{"formula": "ordered Ba0.5Sr0.5ZrO3", "sg": "I-42m", "xc": "r2SCAN", "calculated energy band gap [eV]": 4.1}
{"formula": "ordered ZnS0.5Se0.5", "sg": "R3m", "xc": "r2SCAN+rVV10", "calculated energy band gap [eV]": 2.1}
{"formula": "ordered Mg0.5Zn0.5O", "sg": "P3m1", "case": "under biaxial strain of +2% in the (0001) plane", "experiment": "Mg0.5Zn0.5O (alloy): band gap 4.5 eV (film)", "xc": "mBJ", "calculated energy band gap [eV]": 3.3}
{"formula": "rhombohedral LaAlO3", "sg": "R-3c", "experiment": "band gap 5.6 eV (single crystal, optical measurement)", "xc": "HSE06@PBE", "calculated energy band gap [eV]": 6.0}
{"formula": "6H-ZnS", "sg": "P63mc", "experiment": "band gap 3.84 eV (6H)", "xc": "GLLB-SC", "calculated energy band gap [eV]": 3.5}
{"formula": "Al4Sb3P", "sg": "Amm2", "case": "Imm2 order", "xc": "PBEsol", "calculated energy band gap [eV]": 0.3}
{"formula": "CdSn3Cu2O6", "sg": "P4mm", "xc": "PBE+D3", "calculated energy band gap [eV]": 0.0}
{"formula": "InGaN2", "sg": "P3m1", "experiment": "In0.5Ga0.5N (alloy, wurtzite, P63mc): band gap 1.75 eV (film, 295 K, optical absorption)", "xc": "HSE06@PBE", "calculated energy band gap [eV]": 1.3}